DFT results

Ga₂InP₃ (Imm2) by PBE → a 3.991 Å, length of lattice vector b 11.99 Å, lattice constant c 5.666 Å, density 4.254 g/cm³, ⟨d_NN⟩ 2.412 Å
LiAgS (Cmcm) by HSE06@PBE → calculated band gap 2.3 eV
GeSb₂Se₄ (I4̄m2), under 3 GPa pressure by PBEsol → a 5.570 Å, lattice constant c 10.94 Å, density 6.186 g/cm³, ⟨d_NN⟩ 2.742 Å
HZO (Pc), under biaxial strain of -1.6% in the (001) plane by SCAN → hole effective mass m_h* harmonically averaged over directions 2.123 m_e
ε-SnAg₃ by PBE → a 4.889 Å, length of lattice vector b 6.090 Å, lattice constant c 5.219 Å, density 9.454 g/cm³, ⟨d_NN⟩ 2.980 Å, minimum first-shell coordination distance d_min of Sn 3.002 Å [experiment: a = 4.78, b = 5.968, c = 5.184 Å (diffraction, on the paper's own axes), density = 9.93 g/cm³ (Cu3Ti type (oP8))]
WTa (Cmmm) by PBEsol → average volume per atom 17 Å³ per atom
Mg2CdCaSe4 (Cm) by HSE06@PBE → calculated band gap 2.8 eV
SnCs₄GeCl₁₂ (R3̄m) by PBEsol → density 3.502 g/cm³, ⟨d_NN⟩ 2.658 Å, a 7.279 Å, lattice constant c 35.60 Å, average Sn-site bond length (6 nearest neighbors) 2.451 Å
antiperovskite PdFe₃N, same cell size and shape as Fe₃NiN by revTPSS → magnetic moment 1.6 μ_B/atom
NbZrSr₂O₆ (C2/m) by PBE → average volume per atom 14 Å³ per atom
IrRu₂TiO₈ (P2/m), [100] axis strained uniaxially by +0.8% by vdW-DF2 → average volume per atom 11 Å³ per atom
NbW₅ (Cmmm) by rSCAN → electronic DOS in a window of about ±0.2 eV centered on the Fermi energy 0.390 states/eV per atom
LuScInN3 (Imm2) by PBEsol → static relative permittivity 46
CdPbSeTe (P3m1) by PBEsol (remark: doubtful) → lattice constant c 7.825 Å
AgSb (P63/mmc) by PBE → calculated band gap 0.0 eV
lithium gallate (P4₁2₁2) by MACE-MPA-0+D3(BJ) (machine-learned potential) → average volume per atom 11 Å³ per atom [experiment: LiGaO2 (Pna21): volume = 10.75 Å³/atom (diffraction)]
Mn₂La₂O₃Se₂ (I4/mmm), spin-unpolarized by PBEsol (remark: doubtful: it includes the strain energy of another functional's geometry) → energy relative to the FM-initialized state 687.3 meV per Mn atom
ReTaS₃Se (P3m1) by PBE+rVV10L → calculated band gap 0.0 eV
Ga2NP (P-6m2), on the lattice of Al2NP by r2SCAN+rVV10 (remark: doubtful) → electronic DOS in a window of about ±0.2 eV centered on the Fermi energy 0.030 states/eV per atom
Fe2Co3Ga (P4/mmm), -1.5% biaxial strain in the (100) plane by PBE → magnetic moment 1.6 μ_B/atom
beta-Ti3Au (Pm-3n) by r2SCAN → a 5.090 Å, density 8.579 g/cm³, ⟨d_NN⟩ 2.620 Å [experiment: a = 5.094 Å (A15)]
trigonal antimony triiodide, under biaxial strain of -0.5% in the (0001) plane by PBE+D3(BJ) → out-of-plane strain normal to (0001) 0.314 %
CuAuCs₆O₂ (P6̄m2), under biaxial strain of +0.5% in the (0001) plane by RPBE+D3 → calculated minimum direct energy gap 1.642 eV
yttrium tantalate (P4̄m2) by PW91 → hole effective mass m_h* harmonically averaged over directions 1.543 m_e